Simulation summary

Task: estimate the r2SCAN, from the optical spectrum result for rock-salt LuTe in Fm-3m, #225.
Answer: plasma energy of the free electrons 6.14 eV

Task: estimate the r2SCAN+rVV10, from the optical spectrum result for Mn2LuPbTe8 in Amm2, #38.
Answer: plasma energy of the free electrons 4.56 eV

Q: What does r2SCAN+rVV10, from the optical spectrum give for Mg2CuSe6 in P21/c, #14?
A: The plasma energy of the free electrons is 1.94 eV.

Task: estimate the r2SCAN, from the optical spectrum result for WMgC2 in R-3m, #166.
Answer: plasma energy of the free electrons 4.13 eV

Task: estimate the r2SCAN, from the optical spectrum result for Sc2Ca3S5 in R-3m, #166 (wavelength: 555, thickness: 200).
Answer: plasma energy of the free electrons 3.39 eV

Task: estimate the r2SCAN+rVV10, from the optical spectrum result for Mg4Pd3CuGeSb3 in R3m.
Answer: plasma energy of the free electrons 4.83 eV

Q: What does r2SCAN, from the optical spectrum give for IrYCa4 in I4/m, #87?
A: The plasma energy of the free electrons is 2.65 eV.

Q: What does r2SCAN+rVV10, from the optical spectrum give for Bi2Hg2TaO4F4 in P21/c?
A: The plasma energy of the free electrons is 3.24 eV.

Task: estimate the r2SCAN+rVV10, from the optical spectrum result for Bi3SiS6 in Cmc21.
Answer: plasma energy of the free electrons 1.63 eV

Q: What does r2SCAN, from the optical spectrum give for K2GeH2 in P-1, #2 (wavelength: 555, thickness: 200)?
A: The plasma energy of the free electrons is 2.09 eV.

Task: estimate the r2SCAN, from the optical spectrum result for Zr4Na3Se7 in R3, #146.
Answer: plasma energy of the free electrons 2.77 eV

Q: What does r2SCAN, from the optical spectrum give for Ti10Co2N5I3 in P-4m2, #115 (wavelength: 555, thickness: 200)?
A: The plasma energy of the free electrons is 2.64 eV.

Q: What does r2SCAN, from the optical spectrum give for SnPdMg in Pnma, #62?
A: The plasma energy of the free electrons is 4.16 eV.

Task: estimate the r2SCAN, from the optical spectrum result for Al2Cu3 in P-3m1, #164.
Answer: plasma energy of the free electrons 6.93 eV

Q: What does r2SCAN, from the optical spectrum give for rutile WO2 in P42/mnm, #136?
A: The plasma energy of the free electrons is 4.20 eV.

Task: estimate the r2SCAN+rVV10, from the optical spectrum result for NiAs-type ScTe (wavelength: 633, thickness: 10).
Answer: plasma energy of the free electrons 3.19 eV

Q: What does r2SCAN, from the optical spectrum give for Cu4SiPS4 in I-4, #82?
A: The plasma energy of the free electrons is 2.09 eV.

Task: estimate the r2SCAN+rVV10, from the optical spectrum result for ZnCu3Mg4Ge4 in P-43m, #215.
Answer: plasma energy of the free electrons 6.12 eV

Q: What does r2SCAN, from the optical spectrum give for C20H56Br in Cmm2, #35?
A: The plasma energy of the free electrons is 1.85 eV.

Task: estimate the r2SCAN+rVV10, from the optical spectrum result for Hf3GaInN3SeBr in P-3, #147 (wavelength: 633, thickness: 10).
Answer: plasma energy of the free electrons 3.73 eV

Q: What does r2SCAN, from the optical spectrum give for Zr7Sc20N26 in R3m, #160 (wavelength: 555, thickness: 200)?
A: The plasma energy of the free electrons is 3.90 eV.

Q: What does PBEsol, from the optical spectrum give for HfN in P63/mmc, #194 (wavelength: 633, thickness: 10)?
A: The plasma energy of the free electrons is 4.35 eV.
Measurements on HfN (Fm-3m) find a plasma energy of 8.09 eV (film, 295 K, Drude-Lorentz fit to published optical spectra).

Q: What does r2SCAN, from the optical spectrum give for Sn4As2Te in R-3m?
A: The plasma energy of the free electrons is 3.25 eV.

Q: What does r2SCAN, from the optical spectrum give for Sn5BaRb12I12 in P3m1, #156 (wavelength: 555, thickness: 200)?
A: The plasma energy of the free electrons is 2.07 eV.

Task: estimate the r2SCAN, from the optical spectrum result for In2NaS3 in P-3m1, #164.
Answer: plasma energy of the free electrons 3.63 eV

Q: What does r2SCAN, from the optical spectrum give for Ba3FeMoTcO9 in P4mm (wavelength: 555, thickness: 200)?
A: The plasma energy of the free electrons is 1.77 eV.

Q: What does r2SCAN, from the optical spectrum give for Sc6YSe8 in Fm-3m, #225?
A: The plasma energy of the free electrons is 4.13 eV.

Task: estimate the r2SCAN, from the optical spectrum result for Ti9Sc8ZnN18 in R-3m, #166.
Answer: plasma energy of the free electrons 4.49 eV

Q: What does r2SCAN, from the optical spectrum give for WNbO4 in Cmmm, #65?
A: The plasma energy of the free electrons is 4.49 eV.

Q: What does r2SCAN, from the optical spectrum give for Sc3O4 in Cmmm, #65?
A: The plasma energy of the free electrons is 3.91 eV.

Q: What does r2SCAN, from the optical spectrum give for ZnAu2Na2 in I4/mmm, #139?
A: The plasma energy of the free electrons is 6.67 eV.

Q: What does r2SCAN, from the optical spectrum give for Mg17Ba2 in R-3m, #166?
A: The plasma energy of the free electrons is 3.30 eV.